Within r2SCAN meta-GGA, Sr2Cu2IrO5 (C2/m, monoclinic) (remark: the magnetic order is undecided) is found to have a maximum local magnetic moment of 1.03 μ_B, a magnetization of 0.00 T, an absolute DOS spin polarization at EF of 0.00 % and an energy by which FM order is favored over the best competing order of -1 meV per magnetic atom.

Within r2SCAN meta-GGA, Sr3Y2Si3 (Cmce, orthorhombic) (remark: the magnetic order is undecided) is found to have a maximum local magnetic moment of 0.08 μ_B, a magnetization of 0.04 T and an absolute DOS spin polarization at EF of 35 %.

LaCo2AlO5 (Cmcm, orthorhombic) was studied in r2SCAN+U, where its maximum local magnetic moment equals 2.57 μ_B, its magnetization equals 0.00 T and its energy by which FM order is favored over the best competing order equals -9 meV per magnetic atom.

ZrCo5Rh4 (P4/m, tetragonal) was studied in r2SCAN meta-GGA, where its maximum local magnetic moment equals 2.16 μ_B, its magnetization equals 1.06 T, its absolute DOS spin polarization at EF equals 39 % and its energy by which FM order is favored over the best competing order equals 42 meV per magnetic atom.

Within r2SCAN meta-GGA, Ti2Mn2FeSb (P-3m1, trigonal) is found to have a maximum local magnetic moment of 3.02 μ_B, a magnetization of 0.70 T and an absolute DOS spin polarization at EF of 2 %.

Within r2SCAN meta-GGA, Fe4Co3Ni (Im-3m) is found to have a maximum local magnetic moment of 3.09 μ_B, a magnetization of 2.33 T, an absolute DOS spin polarization at EF of 67 % and an energy by which FM order is favored over the best competing order of 175 meV per magnetic atom.

Within r2SCAN+U, O'3-sodium nickel oxide is found to have a maximum local magnetic moment of 0.99 μ_B, a magnetization of 0.00 T and an energy by which FM order is favored over the best competing order of -4.3 meV per magnetic atom. In experiments on NaNiO2 (C2/m), the ordered moment is 1 μB (monoclinic Jahn-Teller distorted layered structure, powder, for Ni, neutron diffraction).

Co7H (R-3m, rhombohedral) was studied in DFT (PBEsol), where its maximum local magnetic moment equals 1.68 μ_B, its magnetization equals 1.67 T, its absolute DOS spin polarization at EF equals 70 % and its energy by which FM order is favored over the best competing order equals 13 meV per magnetic atom.